Ta8Co2AlGa (space group P422)
functional: DFT-LDA
average DOS within approximately ±0.4 eV of the Fermi level: 0.852 states/eV per atom

trigonal InGa₅AsP₅ (space group P3m1)
functional: DFT-LDA
computed direct band gap: 0.422 eV

tetragonal Nb₂TaAl (space group P4/mmm)
functional: rSCAN
average DOS within approximately ±0.2 eV of the Fermi level: 0.597 states/eV per atom
Fermi velocity averaged over the Fermi surface: 3.451 10⁵ m/s

orthorhombic Sr₃GeO (space group Pnma), at a pressure of 2 GPa
functional: r2SCAN meta-GGA
computed bandgap: 0.56 eV

tetragonal CoPt₄Ge₃ (space group I4/mmm)
functional: SOGGA
atomic volume: 14.6 Å3/atom

PtNb2Se6 (space group C2/m)
functional: DFT-LDA
average DOS within approximately ±0.2 eV of the Fermi level: 0.203 states/eV per atom

orthorhombic BiSbO₂Se (space group Cmmm), -1.5% equibiaxial strain in (001)
functional: B3PW91
computed bandgap: 0.83 eV

tetragonal Rh₃Cu₅ (space group I-4m2)
functional: PET-OMat-S (machine-learned potential)
Voigt–Reuss–Hill shear modulus: 56.53 GPa
aggregate Young's modulus Y (VRH): 152.6 GPa
elastic modulus C11: 202.8 GPa
elastic modulus C12: 154.2 GPa
elastic modulus C13: 148.7 GPa
elastic modulus C33: 216.0 GPa

SnPb9Si2 (space group P-4m2)
functional: DFT (PBEsol)
average DOS within approximately ±0.4 eV of the Fermi level: 0.267 states/eV per atom

β-PbO2 (space group P42/mnm), +1% biaxial strain in the (110) plane
functional: r2SCAN meta-GGA
E(ε) − E(0): 2.945 meV per atom
mean biaxial stress (tension positive): 3.594 GPa

AgTlVF6 (space group F-43m)
functional: SCAN
average DOS within approximately ±0.2 eV of the Fermi level: 0.918 states/eV per atom
spin polarization near the Fermi level: 100 %
largest on-site spin moment: 1.013 Bohr magnetons

cubic MgZrPdZn (space group F-43m)
functional: MS-B86bl
formation enthalpy: -0.53 eV per atom

tetragonal Al₄TaC₅ (space group I4/m)
functional: MS0
computed bandgap: 0.00 eV

orthorhombic LaCu₂AsP (space group Cmmm)
functional: r2SCAN meta-GGA
average DOS within approximately ±0.4 eV of the Fermi level: 0.352 states/eV per atom
relative energy E_rel (reference: Cmcm ordering): 0.974 meV per atom

Ta7Pt6 (space group R-3m), -1.5% uniaxial strain along [11-20]
functional: BEEF-vdW
average DOS within approximately ±0.4 eV of the Fermi level: 0.723 states/eV per atom

orthorhombic Nb₂SnMoSe₈ (space group Pmm2)
functional: rev-vdW-DF2
atomic volume: 22.7 Å3/atom

hexagonal Fe₂Au₃Ge (space group P6₃/mmc), using the Fe₂Cu₃Ge cell parameters
functional: rev-vdW-DF2
magnetic moment: 0.80 Bohr magnetons per atom

orthorhombic Ba₂MgAs₂ (space group Ibam)
functional: HSE06 hybrid DFT
computed direct band gap: 1.309 eV

cubic PbHfO3 (space group Pm-3m)
functional: DFT (PBEsol)
E_onset (α = 10 μm⁻¹): 3.175 eV
R(589 nm): 23.17 %
real refractive index (589 nm): 2.856
absorption index k at 589 nm: 0.000
real refractive index (193 nm): 2.184
absorption index k at 193 nm: 2.293

tetragonal ZrNi₂Si₂ (space group I4/mmm)
functional: MS1
atomic volume: 13.5 Å3/atom
lab value: volume 13.61 Å³/atom (diffraction)

tetragonal Br (space group I4/m)
functional: PBEsol+D3(BJ)
remark: doubtful: this method may have relaxed the cell to another structure than the given one
computed bandgap: 0.86 eV

KFeO6I (space group P312), at 5 GPa
functional: B1WC
magnetic moment: 0.22 Bohr magnetons per atom

NbRu3O8 (space group C2/m), at 10 GPa
functional: DFT (PBEsol)
atomic volume: 10.3 Å3/atom

rhombohedral PuO (space group R-3m)
functional: r2SCAN meta-GGA
largest on-site spin moment: 5.012 Bohr magnetons